With SCAN+rVV10, we obtain for Lu2InSi2 (Immm) (remark: doubtful: it includes the strain energy of another functional's geometry) a formation enthalpy of -0.63 eV atom⁻¹.
Calculations on C6N6S3 (P21/m, #11) with r2SCAN+D3(BJ) (remark: doubtful) yield a hole effective mass (harmonic mean over directions) of 3.734 m_e.
Calculations on MnCo (Cmmm) with PET-OMat-S (machine-learned potential) (remark: not the ground state) yield a G_VRH of 102.3 GPa, a VRH Young's modulus of 242.9 GPa, a Poisson's ratio (Voigt–Reuss–Hill average) of 0.187, a longitudinal acoustic velocity (polycrystalline average) of 5.521 km s⁻¹, a vt (polycrystal) of 3.426 km s⁻¹ and a Debye temperature from elastic constants of 508.0 K.
With LAK, we obtain for Cu4Mg2SiGeS6Se2 (Cm, #8) (P = 20 GPa) an average electron effective mass of 0.47 m_e.
Calculations on Ti2V2O7 (Fd-3m, #227) (at the lattice parameters of Al2Ti2O7) with DFT (PBEsol) yield a theoretical band-gap energy of 0.00 eV.
With HSE06@PBE, we obtain for scotlandite (PbSO3) (under +1.2% shear between [010] and [100]) a theoretical lowest direct bandgap of 4.362 eV.
Calculations on BiCrTe2 (R-3m, #166) with DFT (r2SCAN) yield a N(E) within ~0.4 eV of EF of 0.298 states/eV per atom and a maximum local spin moment of 3.182 Bohr magnetons.
With DFT (r2SCAN), we obtain for Sc6SiC (P2/m, #10) a mean atomic volume of 22.2 Å^3/atom.
With DFT (PBEsol), we obtain for Ca2TiSnPN3 (Pm) a mean atomic volume of 14.6 Å^3/atom.
With DFT (r2SCAN), we obtain for Nb3Bi4LiO14 (C2/c, #15) a hole effective mass (harmonic mean over directions) of 1.288 m_e.
Calculations on LiNGeO (R-3) with DFT (PBEsol) yield an average electron effective mass of 0.80 m_e.
Calculations on In2ScYN4 (I-4m2, #119) (at the lattice parameters of YScGa2N4) with DFT (r2SCAN) yield a theoretical band-gap energy of 1.81 eV.
With hybrid DFT (HSE06), we obtain for AlMg2SbN4 (Pmn21, #31) (uniaxial strain ε = +0.75% along [001]) a lattice constant a of 6.475 Å, a unit-cell parameter b of 5.826 Å, a lattice parameter c of 5.316 Å, a density of 4.197 g/cm3, a mean nearest-neighbour distance of 1.948 Å and a minimum distance from Mg to its nearest neighbors of 2.060 Å.
With SevenNet-l3i5 (machine-learned potential), we obtain for CuUCsSe3 (Cmcm, #63) a mean atomic volume of 30.2 Å^3/atom. When it is measured, the volume is 29.22 Å³/atom (153 K, diffraction).
With PET-MAD-S 1.6 (machine-learned potential), we obtain for ZrLaN2 (R-3m, #166) a stiffness matrix element C44 of 121.3 GPa, a Poisson's ratio (Voigt–Reuss–Hill average) of 0.227, a longitudinal acoustic velocity (polycrystalline average) of 6.524 km s⁻¹, a vt (polycrystal) of 3.879 km s⁻¹ and a Debye temperature from elastic constants of 522.9 K.
Calculations on Xe (Im-3m) with revPBE0 yield a theoretical lowest direct bandgap of 8.353 eV. In experiments on Xe (Fm-3m), the band gap is 9.33 eV (limit of the j=3/2 exciton series).
Calculations on Cu5Ti (F-43m, #216) (uniaxial strain ε = +1% along [110]) with DFT (r2SCAN) yield a mean atomic volume of 12.5 Å^3/atom.
With hybrid DFT (HSE06), we obtain for Ca2IrZnO6 (C2/m) a maximum local spin moment of 1.679 Bohr magnetons.
With DFT-LDA, we obtain for Cd2Cr4CAs (P-3m1, #164) (remark: not the ground state; doubtful: it includes the strain energy of another functional's geometry) a formation enthalpy of 0.25 eV atom⁻¹.
With evGW0@r2SCAN, we obtain for C4H6O2 (P21/c, #14) (P = 3 GPa) a theoretical band-gap energy of 8.83 eV.
With DFT (PBEsol), we obtain for UPt (Cmcm) (+2.4% biaxial strain in the (001) plane) (remark: doubtful: a label or description may not fit the structure that was computed) a maximum local spin moment of 0.889 Bohr magnetons.
With SOGGA11-X, we obtain for Ga2AsBi (I-42d, #122) (P = 4.5 GPa) a theoretical band-gap energy of 1.71 eV.
With DFT-LDA, we obtain for CoAu2Nb (P4/mmm, #123) (remark: doubtful) a mean atomic volume of 15.2 Å^3/atom.
Calculations on BiCu3Se4 (I-42m, #121) with MVS yield a N(E) within ~0.2 eV of EF of 0.571 states/eV per atom.
With DFT (PBEsol), we obtain for a two-dimensional structure of MoWS3Se (remark: doubtful) an E_vac − E_VBM of 5.88 eV.
Calculations on Zn2SiTe4 (I-42m, #121) with hybrid DFT (HSE06) yield an average electron effective mass of 0.58 m_e.
With TM, we obtain for β-MoGe2 (I4/mmm, #139) a N(E) within ~0.2 eV of EF of 0.203 states/eV per atom and a mean Fermi velocity ⟨vF⟩ of 4.167 10⁵ m/s.
Calculations on C4H4TlI3N2 (P-1, #2) with r2SCAN+D3(BJ) (remark: doubtful) yield a hole effective mass (harmonic mean over directions) of 2.954 m_e.
With HSE06+D3, we obtain for Sc6SnTe10 (R-3m, #166) (+3% (0001) biaxial strain) a mean atomic volume of 31.8 Å^3/atom.
Calculations on MnVBaP2 (I-4m2, #119) (-2.25% biaxial strain in (001), no Poisson relaxation) with DFT (PBEsol) yield a mean nearest-neighbour distance of 2.494 Å, a minimum distance from Ba to its nearest neighbors of 3.208 Å and a maximum first-shell Ba–neighbour separation r_max of 3.208 Å.
Calculations on PtRbCsH4 (I-4m2, #119) with optB88-vdW yield a mean atomic volume of 22.1 Å^3/atom.
Calculations on SrAg2S2 (I41/amd) (-0.75% uniaxial strain along [100]) with hybrid DFT (HSE06) yield a mean atomic volume of 24.2 Å^3/atom.